crystal, space group, case, functional, remark, result, measured
ZrN, "P63/mmc, #194", -, DFT (PBEsol), "doubtful: the k-mesh, or the interpolation on it, may be too coarse", average DOS within approximately ±0.2 eV of the Fermi level 0.268 states/eV per atom; Fermi velocity averaged over the Fermi surface 4.962 10⁵ m/s, -
Mg2Au2Ga, "Immm, #71", -, TM, -, average DOS within approximately ±0.2 eV of the Fermi level 0.280 states/eV per atom, -
Mg6SnAl, "P4/mmm, #123", "(100) biaxial strain, ε = +0.5%", MVS, -, average DOS within approximately ±0.2 eV of the Fermi level 0.343 states/eV per atom, -
MgRuIn, Amm2, -2.4% biaxial strain in the (001) plane, DFT (PBEsol), "doubtful: the average over energy may be far from the value at the Fermi level itself, and can even change the other way", average DOS within approximately ±0.2 eV of the Fermi level 0.457 states/eV per atom, -
CaSb2RuO6, "R3, #146", -3% [0001] uniaxial strain, DFT (PBEsol), -, average DOS within approximately ±0.2 eV of the Fermi level 0.436 states/eV per atom; electron spin polarization in an energy window around E_F -85.82 %; maximum local spin moment 1.086 μ_B; strain energy 1.799 meV atom⁻¹; uniaxial stress σ (positive in tension) -1.401 GPa, -
V2S3Se, P3m1, -, rev-vdW-DF2, -, average DOS within approximately ±0.2 eV of the Fermi level 0.623 states/eV per atom; electron spin polarization in an energy window around E_F -33.45 %; maximum local spin moment 0.692 μ_B, -
NiPt, "Amm2, #38", -, DFT (r2SCAN), -, average DOS within approximately ±0.2 eV of the Fermi level 1.088 states/eV per atom; electron spin polarization in an energy window around E_F -72.31 %; maximum local spin moment 0.971 μ_B, "Ni0.5Pt0.5 (alloy, Fm-3m): ordered moment = 0.28 μB (for Ni, magnetic diffuse neutron scattering)"
BaCa2Zn2CdIn, "R3m, #160", -, DFT (PBEsol), -, average DOS within approximately ±0.2 eV of the Fermi level 0.714 states/eV per atom; Voigt–Reuss–Hill shear modulus 15.61 GPa; Hill Young's modulus E_H 40.07 GPa; elastic constant C11 67.04 GPa; elastic constant C12 28.37 GPa; elastic constant C13 19.70 GPa, -
V2NbIr3, "P4/mmm, #123", -, hybrid DFT (HSE06), -, average DOS within approximately ±0.2 eV of the Fermi level 0.813 states/eV per atom; Voigt–Reuss–Hill shear modulus 121.8 GPa; Hill Young's modulus E_H 322.1 GPa; elastic constant C11 466.3 GPa; elastic constant C12 195.7 GPa; elastic constant C13 228.3 GPa, -
NpSb, "Fm-3m, #225", -, WC, -, average DOS within approximately ±0.2 eV of the Fermi level 3.873 states/eV per atom; Fermi velocity averaged over the Fermi surface 0.660 10⁵ m/s; electron spin polarization in an energy window around E_F 96.28 %; maximum local spin moment 3.539 μ_B, "ordered moment = 2.5 μB (for Np, 4.2 K)"
W2Co3Ag3, "Amm2, #38", at a pressure of 2.5 GPa, DFT (PBEsol), -, average DOS within approximately ±0.2 eV of the Fermi level 1.004 states/eV per atom, -
O, "I4/mmm, #139", -, optB88-vdW, -, average DOS within approximately ±0.2 eV of the Fermi level 0.423 states/eV per atom; Fermi velocity averaged over the Fermi surface 5.193 10⁵ m/s, -
TiCo, "Pm-3m, #221", -, GW (G₀W₀@PBEsol), -, average DOS within approximately ±0.2 eV of the Fermi level 0.660 states/eV per atom; electron spin polarization in an energy window around E_F 67.70 %, -
PbTe, "I4/mmm, #139", -, SCAN+rVV10, -, average DOS within approximately ±0.2 eV of the Fermi level 0.083 states/eV per atom, -
Sc2NiGa, "P4/mmm, #123", -, DFT (PBEsol), -, average DOS within approximately ±0.2 eV of the Fermi level 0.603 states/eV per atom; Fermi velocity averaged over the Fermi surface 3.719 10⁵ m/s, -
WGaP, "C2, #5", "(001) biaxial strain, ε = +1.5%", optB88-vdW, -, average DOS within approximately ±0.2 eV of the Fermi level 0.303 states/eV per atom, -
Ni5Co2Sn, I4/mmm, -, PBEsol+SOC, -, average DOS within approximately ±0.2 eV of the Fermi level 1.036 states/eV per atom; maximum local spin moment 1.698 μ_B; maximum absolute site-resolved orbital moment m_orb 0.086 μ_B, -
CoGe, "P6/mmm, #191", -, DFT (r2SCAN), -, average DOS within approximately ±0.2 eV of the Fermi level 0.368 states/eV per atom; Voigt–Reuss–Hill shear modulus 105.7 GPa; Hill Young's modulus E_H 264.7 GPa; elastic constant C11 326.0 GPa; elastic constant C12 121.7 GPa; elastic constant C13 87.94 GPa, -
Ba2SnIn, "Cm, #8", -1.5% [100] uniaxial strain, HLE17, -, average DOS within approximately ±0.2 eV of the Fermi level 0.696 states/eV per atom; Fermi velocity averaged over the Fermi surface 3.252 10⁵ m/s, -
Hg2PoTe, P4/mmm, +3% uniaxial strain along [110], r2SCAN+SOC, -, average DOS within approximately ±0.2 eV of the Fermi level 0.567 states/eV per atom; Fermi velocity averaged over the Fermi surface 6.734 10⁵ m/s; uniaxial stress σ (positive in tension) 1.486 GPa, -
hcp Al, -, "[0001], [11-20] shear strain component = +1.8%", hybrid DFT (HSE06), -, average DOS within approximately ±0.2 eV of the Fermi level 0.355 states/eV per atom; Fermi velocity averaged over the Fermi surface 16.71 10⁵ m/s, -
Mo3Pt5, "Pmm2, #25", +2.4% [100] uniaxial strain, DFT (PBEsol), -, average DOS within approximately ±0.2 eV of the Fermi level 0.878 states/eV per atom; strain energy 6.469 meV atom⁻¹; uniaxial stress σ (positive in tension) 5.848 GPa, -
RbTlRuF6, "F-43m, #216", -, DFT (PBEsol), "doubtful: the average over energy may be far from the value at the Fermi level itself, and can even change the other way", average DOS within approximately ±0.2 eV of the Fermi level 0.881 states/eV per atom, -
Y2Li2In, "P4/mbm, #127", using the Y2Cu2In cell parameters, DFT (LDA), -, average DOS within approximately ±0.2 eV of the Fermi level 1.226 states/eV per atom, -
NpRh2Ge2, "I4/mmm, #139", "(110) biaxial strain, ε = +1%", AM05, -, average DOS within approximately ±0.2 eV of the Fermi level 2.115 states/eV per atom; electron spin polarization in an energy window around E_F 78.71 %; maximum local spin moment 3.744 μ_B, -
PtAl2, "I4/mmm, #139", -, hybrid DFT (HSE06), -, average DOS within approximately ±0.2 eV of the Fermi level 0.196 states/eV per atom; Fermi velocity averaged over the Fermi surface 11.29 10⁵ m/s, -
In2Bi3Sb, "P-6m2, #187", "uniaxially strained by -4.5% along [0001], zero transverse strain", DFT (PBEsol), "doubtful: the k-mesh, or the interpolation on it, may be too coarse", average DOS within approximately ±0.2 eV of the Fermi level 0.463 states/eV per atom; strain energy 23.59 meV atom⁻¹; uniaxial stress σ (positive in tension) -6.708 GPa, -
VMo3, "Fm-3m, #225", at a pressure of 5 GPa, SG4, -, average DOS within approximately ±0.2 eV of the Fermi level 0.521 states/eV per atom; Fermi velocity averaged over the Fermi surface 6.557 10⁵ m/s, -
SrCd2Au2Al2, R-3m, -, rev-vdW-DF2, -, average DOS within approximately ±0.2 eV of the Fermi level 0.407 states/eV per atom, -
TaRuPd4, "F-43m, #216", -, HISS, -, average DOS within approximately ±0.2 eV of the Fermi level 0.377 states/eV per atom; electron spin polarization in an energy window around E_F -40.93 %; maximum local spin moment 2.291 μ_B, -
ScPtAuCu, "Pmmm, #47", -, PBEsol+SOC, -, average DOS within approximately ±0.2 eV of the Fermi level 0.646 states/eV per atom, -
Ce2Ir3PdSi4, "P-4m2, #115", at a pressure of 2.5 GPa, DFT (PBEsol), "doubtful: the average over energy may be far from the value at the Fermi level itself, and can even change the other way", average DOS within approximately ±0.2 eV of the Fermi level 1.014 states/eV per atom, -